Q: What does LDA give for the (010) surface of InGaN2 in Cm (10.1 Å film)?
A: The computed band gap is 0.84 eV.
In experiments on In0.5Ga0.5N (alloy, wurtzite, P63mc), the band gap is 1.75 eV (film, 295 K, optical absorption).

Q: What does GGA-PBE give for a neutral Cd vacancy in Li4PdCdIn2 in R3m (32-atom cell, from the pure elements)?
A: The E_f is 0.94 eV.

Task: estimate the GGA-PBE result for Pb substituting for Al in GaAlAs2 in Pmn21 (1 in 8).
Answer: energy of substitution 1.90 eV

Task: estimate the r²SCAN result for the (0001) surface plane of AlMoSi in No. 153 (slab thickness = 6.6 Å).
Answer: E_vac − EF 4.14 eV

Task: estimate the GGA-PBEsol result for the (100) surface plane of beta-AlGaO3 (slab thickness = 5.9 Å).
Answer: E_vac − E_CBM 4.03 eV

Q: What does LDA give for a sheet of CdSn5O6 in Pm (1 layer) (remark: doubtful)?
A: The IP is 5.06 eV.

Task: estimate the GGA-PBEsol result for the neutral V_Nb defect in A15 PtNb3 (32-atom simulation cell, Nb-rich chemical potentials).
Answer: E_f 2.43 eV

Task: estimate the GGA-PBE result for the Sb_Ir defect in IrO2 in No. 136 (substitution level 1/8).
Answer: electronic DOS in a window of about ±0.4 eV centered on the Fermi energy 0.422 states/eV per atom

Q: What does PBE+D3(BJ) give for the neutral V_Mo defect in ordered W0.5Mo0.5Se2 in No. 187 (24-atom supercell, referenced to the pure elements)?
A: The E_f is 5.28 eV.

Q: What does GGA-PBE give for the (0001) surface of Li5Sn2 in R-3m (6.6 Å film)?
A: The E_vac − EF is 2.79 eV.

Q: What does GGA-PBEsol give for the (11-20) surface plane of SnGe4STe4 in No. 160 (slab thickness = 8.4 Å)?
A: The IP is 4.70 eV.

Task: estimate the GGA-PBEsol result for the (010) surface plane of AlB3N2P2 in No. 8 (slab thickness = 4.6 Å).
Answer: γ_surf 1.01 J/m²